Simulation summary

Calculations on tetragonal TiW$_{3}$Ta$_{2}$C$_{6}$ (space group P4mm, no. 99) with LDA yield a density of states within about 0.4 eV of the Fermi energy of 0.400 states/eV per atom. With r2SCAN, we obtain for Al4ZrGeO10 (space group Amm2) a crystallographic density D$_{x}$ of 4.271 g/cm3, a ⟨d$_{NN}$⟩ of 1.853 Å, a unit-cell edge length a of 9.905 Å, a lattice constant b of 3.588 Å, a cell parameter along the c axis of 9.447 Å and a ⟨d⟩ from the Ge site to its 6 NNs of 1.921 Å. With PBEsol, we obtain for rhombohedral SnZrSi$_{4}$CGe$_{5}$ (space group R3, no. 146) a crystallographic density D$_{x}$ of 4.946 g/cm3, a ⟨d$_{NN}$⟩ of 2.249 Å, a unit-cell edge length a of 5.936 Å, a cell parameter along the c axis of 23.02 Å and a ⟨d⟩ from the Zr site to its 4 NNs of 2.687 Å. With PBEsol, we obtain for cubic Ni$_{5}$U (space group F-43m, no. 216) (under biaxial strain of +1.5% in the (111) plane) a lowest optical phonon frequency at Γ (imaginary shown as negative) of 86.20 cm⁻¹. With MACE-MPA-0 (machine-learned potential), we obtain for tetragonal Co$_{3}$RhTi$_{4}$ (space group P4/mmm, no. 123) (remark: without LO-TO splitting) an ω$_{max}$(Γ) of 308 cm⁻¹. Calculations on NaMoGa2F6 (space group Fm-3m) with sX-LDA yield a calculated energy gap of 2.6 eV. With LAK, we obtain for orthorhombic Nb$_{3}$Al (space group Immm, no. 71) a density of states within about 0.2 eV of the Fermi energy of 0.867 states/eV per atom and an avg. Fermi velocity v$_{F}$ of 3.583 10⁵ m/s. With PET-OMAD-S (machine-learned potential), we obtain for Mg2Pb3S4Se (space group Imm2) (remark: without LO-TO splitting) an ω$_{max}$(Γ) of 321 cm⁻¹. With r2SCAN+rVV10, we obtain for rocksalt tin monoselenide (orthorhombic Pmmn starting cell) a mean atomic volume of 27 Å^3/atom. In the lab, it shows a volume of 27.27 Å³/atom (diffraction). With SevenNet-l3i5+D3(BJ) (machine-learned potential), we obtain for rhombohedral Pb$_{2}$ScNaO$_{6}$ (space group R3, no. 146) an enthalpy of formation of -1.7 eV per atom. With BLYP, we obtain for CsCl-type plutonium monotelluride a density of states within about 0.2 eV of the Fermi energy of 1.693 states/eV per atom, an avg. Fermi velocity v$_{F}$ of 1.210 10⁵ m/s, a spin polarization ratio near the Fermi energy of 94.39 %, a G$_{VRH}$ of 20.69 GPa, a Hill-averaged Young's modulus of 53.76 GPa and an elastic constant C$_{11}$ of 83.95 GPa. Calculations on monoclinic AuF$_{3}$ (gold(III) fluoride) (space group C2/m, no. 12) with rev-vdW-DF2 (remark: doubtful: it relaxed to a cell whose proportions differ from the given one's by over 8%) yield an optical transition energy (median) of 5.579 eV. With PET-OMAD-S (machine-learned potential), we obtain for orthorhombic ordered PbS$_{0.25}$Se$_{0.25}$Te$_{0.5}$ (space group Imm2, no. 44) an enthalpy of formation of -0.4 eV per atom. Calculations on cubic AlIrZrMg (space group F-43m, no. 216) with PBEsol yield an enthalpy of formation of -0.7 eV per atom. Calculations on hexagonal-diamond germanium with PET-MAD-S 1.6 (machine-learned potential) yield a mean atomic volume of 23 Å^3/atom. When Ge (Fd-3m) is measured, the volume is 22.63 Å³/atom (298 K, diffraction). Calculations on LiVSe2 (space group P-3m1) (at 4 GPa) with HSE06 yield a largest atomic spin magnetic moment of 1.904 Bohr magnetons. Calculations on hexagonal TiSiC$_{2}$ (space group P6$_{3}$mc, no. 186) (in the unit cell of HfSiC$_{2}$) with WC (remark: doubtful) yield a reciprocal of the direction-averaged inverse hole effective mass of 1.693 m_e. With r2SCAN, we obtain for orthorhombic Hg$_{2}$Pb$_{2}$MgTe$_{5}$ (space group Imm2, no. 44) an enthalpy of formation of -0.4 eV per atom. With SevenNet-l3i5 (machine-learned potential), we obtain for tetragonal Al$_{2}$Ta$_{2}$Ti (space group P4/mbm, no. 127) an elastic constant C$_{44}$ of 100.8 GPa, a ν$_{VRH}$ of 0.333, a polycrystalline longitudinal elastic wave velocity v$_{l}$ of 5.082 km/s, a shear sound speed (polycrystalline) of 2.540 km/s and a Debye temperature from elastic wave velocities of 329.2 K. With MACE-MPA-0 (machine-learned potential), we obtain for orthorhombic In$_{2}$Cu$_{2}$Au$_{7}$ (space group Immm, no. 71) an enthalpy of formation of -0.1 eV per atom. Calculations on Ta2NbW2Al4 (space group C2/m) with r2SCAN yield a crystallographic density D$_{x}$ of 10.56 g/cm3, a ⟨d$_{NN}$⟩ of 2.730 Å, a unit-cell edge length a of 13.25 Å, a lattice constant b of 3.490 Å, a cell parameter along the c axis of 6.699 Å and a cell angle beta (conventional cell) of 109.1 °. Calculations on tetragonal Fe$_{4}$USi$_{4}$ (space group I4/m, no. 87) with PBEsol+SOC (remark: not the ground state) yield a density of states within about 0.2 eV of the Fermi energy of 1.278 states/eV per atom, a largest atomic spin magnetic moment of 1.049 Bohr magnetons and a maximum on-site orbital magnetic moment (absolute value) of 0.873 Bohr magnetons. Calculations on orthorhombic SnZrPb$_{2}$O$_{6}$ (space group Pmm2, no. 25) with SevenNet-l3i5+D3(BJ) (machine-learned potential) (remark: without LO-TO splitting) yield an ω$_{max}$(Γ) of 740 cm⁻¹. With PBEsol, we obtain for tetragonal ZrSc$_{2}$SrO$_{6}$ (space group P4/mmm, no. 123) (in the unit cell of SrAl$_{2}$ZrO$_{6}$) a ⟨d$_{NN}$⟩ of 1.984 Å and a ⟨d⟩ from the Sc site to its 6 NNs of 1.866 Å.